Computed values

Hf4AuGaN2 [P-6m2, hexagonal]
functional: GGA-PBEsol
remark: without LO-TO splitting
highest optical phonon frequency at Γ: 537 cm-1

NbTi2SiC4 [P3m1, trigonal]
functional: HISS
remark: without LO-TO splitting
highest optical phonon frequency at Γ: 747 cm-1

Ba3Al2MoO9 [P-3m1, trigonal], at 6 GPa
functional: PET-OMAD-S (machine-learned potential)
remark: without LO-TO splitting
highest optical phonon frequency at Γ: 754 cm-1

MgHfF6 [C2/m], on the lattice of MgTiF6
functional: GGA-PBEsol
remark: without LO-TO splitting
highest optical phonon frequency at Γ: 667 cm-1

Mg2ZnAs2 [P3m1, trigonal]
functional: r²SCAN
remark: without LO-TO splitting
highest optical phonon frequency at Γ: 308 cm-1

HfSiO4 (hafnium silicate) [I41/amd, tetragonal], +2% biaxial strain in the (110) plane, other dimensions held
functional: SevenNet-l3i5 (machine-learned potential)
remark: without LO-TO splitting
highest optical phonon frequency at Γ: 911 cm-1
observed: unstrained HfSiO4 (I41/amd): highest zone-centre phonon = 1022 cm⁻¹ (powder, Raman spectroscopy)

Sr2PbO4 (strontium orthoplumbate) [P21/m, monoclinic]
functional: MACE-MPA-0 (machine-learned potential)
remark: without LO-TO splitting
highest optical phonon frequency at Γ: 616 cm-1

GeSi2N4 [Fd-3m, cubic], at 5 GPa
functional: r²SCAN
remark: without LO-TO splitting
highest optical phonon frequency at Γ: 977 cm-1

zinc-blende ZnS [F-43m], -0.8% biaxial strain in the (110) plane
functional: Stillinger-Weber (force field)
remark: without LO-TO splitting
highest optical phonon frequency at Γ: 477 cm-1
observed: unstrained ZnS (F-43m): highest zone-centre phonon = 276.9 cm⁻¹ (inelastic neutron scattering at room temperature)

CeCo2P2 [I4/mmm, tetragonal]
functional: r²SCAN
remark: doubtful; without LO-TO splitting
highest optical phonon frequency at Γ: 362 cm-1

SnGe5C2 [Cmm2, orthorhombic], at 4 GPa
functional: r²SCAN
remark: without LO-TO splitting
highest optical phonon frequency at Γ: 571 cm-1

MoSi5C6 [P3m1, trigonal]
functional: HSE
remark: without LO-TO splitting
highest optical phonon frequency at Γ: 923 cm-1

Sr2Cu [I4/mmm, tetragonal]
functional: SevenNet-l3i5 (machine-learned potential)
remark: without LO-TO splitting
highest optical phonon frequency at Γ: 117 cm-1

NaCuS [P-6m2, hexagonal]
functional: PET-OMat-S (machine-learned potential)
remark: without LO-TO splitting
highest optical phonon frequency at Γ: 265 cm-1

SrCP2 [R-3m, rhombohedral]
functional: GGA-PBEsol
remark: without LO-TO splitting
highest optical phonon frequency at Γ: 1278 cm-1

Cd3ZnS3Te [P3m1, trigonal], +3% biaxial strain in the (0001) plane, other dimensions held
functional: PET-OMat-S (machine-learned potential)
remark: without LO-TO splitting
highest optical phonon frequency at Γ: 285 cm-1

SnGe [Imm2, orthorhombic], +3.38% shear strain between [010] and [100]
functional: PET-MAD-S 1.6+D3(BJ) (machine-learned potential)
remark: without LO-TO splitting
highest optical phonon frequency at Γ: 250 cm-1

BaCF [C2/m, monoclinic]
functional: r²SCAN
remark: without LO-TO splitting
highest optical phonon frequency at Γ: 1904 cm-1

GeSi5 [Imm2, orthorhombic], -0.75% uniaxial strain along [010]
functional: GGA-PBEsol
remark: without LO-TO splitting
highest optical phonon frequency at Γ: 503 cm-1

Pb2Sn2SeTe3 [R3m, rhombohedral], -1% biaxial strain in the (0001) plane
functional: r²SCAN
remark: without LO-TO splitting
highest optical phonon frequency at Γ: 143 cm-1

InGeBiS [P3m1, trigonal]
functional: PET-OMAD-S+D3(BJ) (machine-learned potential)
remark: without LO-TO splitting
highest optical phonon frequency at Γ: 261 cm-1

CsZnTlCl4 [I4mm, tetragonal]
functional: r²SCAN
remark: without LO-TO splitting
highest optical phonon frequency at Γ: 244 cm-1

CsScS2 [P63/mmc, hexagonal], at 6 GPa
functional: r²SCAN
remark: without LO-TO splitting
highest optical phonon frequency at Γ: 398 cm-1

Ca6Sn2O [Fm-3m, cubic]
functional: SG4
remark: without LO-TO splitting
highest optical phonon frequency at Γ: 314 cm-1